DFT results

Compound & Space group & System & Functional & Remark & Result & experimental value \\
\hline
willemite-II Si$_{3}$N$_{4}$ & - & -1% biaxial strain in the (001) plane & LDA & - & cell volume per atom 9.4 Å³/atom & unstrained Si3N4 (P63/m): volume = 10.39 Å³/atom (200 K, diffraction) \\
TiO & P6$_{3}$/mmc, hexagonal & - & PBE & doubtful: it includes the strain energy of another functional's geometry & formation energy -2.58 eV atom⁻¹ & TiO (phase not stated): formation enthalpy = -518.4 kJ/mol (298 K) \\
AuScSTe & R3m, rhombohedral & - & PBE+D3(BJ) & doubtful & DOS near E$_{F}$ (about ±0.2 eV) 0.048 states/eV per atom & - \\
Cu2FeGeS4 & I-42m & +1.6% uniaxial strain along [001] & PBEsol & not the ground state & net magnetization 0.49 μ_B/atom & - \\
InGaNSb & Pmc21 & +2% uniaxial strain along [001] & LDA & - & DOS near E$_{F}$ (about ±0.2 eV) 0.127 states/eV per atom; strain energy 3.239 meV/atom; stress along the uniaxial loading direction (positive for tension) 2.524 GPa & - \\
NaLiNb2S6 & R32 & - & PBE & doubtful & DOS near E$_{F}$ (about ±0.2 eV) 0.106 states/eV per atom & - \\
InBN$_{2}$ & R32, rhombohedral & - & TPSS & - & DOS near E$_{F}$ (about ±0.4 eV) 0.127 states/eV per atom & - \\
ZrMoN2 & P-6m2 & -0.5% biaxial strain in the (0001) plane & PBEsol & - & DOS near E$_{F}$ (about ±0.2 eV) 0.389 states/eV per atom; average band velocity magnitude at E$_{F}$ 4.627 10⁵ m/s; strain energy 1.122 meV/atom; ⟨σ$_{∥}$⟩ (tension positive) -2.907 GPa & - \\